{"compound": "CaSiB5", "space_group": "#99", "method": "r²SCAN", "density [g cm⁻³]": 2.41, "decomposition energy (negative if stable) [meV atom⁻¹]": 252, "E_coh [eV per atom]": 5.56, "total density of states (TDOS) at E_F [per eV per atom]": 0.16}
{"compound": "orthorhombic Y2TiO5", "method": "HSE06", "calculated direct gap E_g^dir [eV]": 5.40, "density [g cm⁻³]": 4.76, "decomposition energy (negative if stable) [meV atom⁻¹]": -29}
{"compound": "Li3OsO4", "space_group": "#65", "method": "r²SCAN", "calculated bandgap [eV]": 0.00}
{"compound": "Zr2Se", "space_group": "#194", "method": "r2SCAN+D4", "hyperbolic bandwidth [eV]": 0.00, "C*": 6, "CIE 1976 lightness (L*)": 75, "color coordinate a*": -2, "yellowness (b*)": 6, "lowest principal plasma energy [eV]": 1.56}
{"compound": "Li2CdSiO4", "space_group": "#62", "experimental value": "volume = 11.11 Å³/atom (diffraction)", "method": "r²SCAN", "mean atomic volume [Å³/atom]": 11.0}
{"compound": "AgGaGeSe4", "space_group": "#82", "experimental value": "AgGaGeSe4 (tetragonal, I-42d): density = 5.389 g/cm³ (calculated from X-ray cell)", "method": "r²SCAN", "density [g cm⁻³]": 5.26, "E_coh [eV per atom]": 3.27}
{"compound": "Hf2Ta3Re", "space_group": "#166", "method": "a learned potential, harmonic, on a structure that the potential relaxed and DFT didn't", "frequency of the softest zone-centre optic mode with a machine-learning interatomic potential (negative when imaginary) [1/cm]": 97, "MLIP highest zone-center phonon frequency without the non-analytical correction [1/cm]": 249, "minimum phonon frequency over cell-doubling q-points with a machine-learned interatomic potential (negative values denote imaginary frequencies) [1/cm]": 69, "frequency of the most unstable phonon mode with a machine-learned interatomic potential (negative, or 0 if all modes are stable) [1/cm]": 0, "maximum phonon frequency (machine-learning potential) [1/cm]": 249, "MLIP-predicted mean phonon wavenumber [1/cm]": 128}
{"compound": "Pt7Sb", "space_group": "#225", "method": "r²SCAN", "magnetic moment per atom [μB per atom]": 0.00}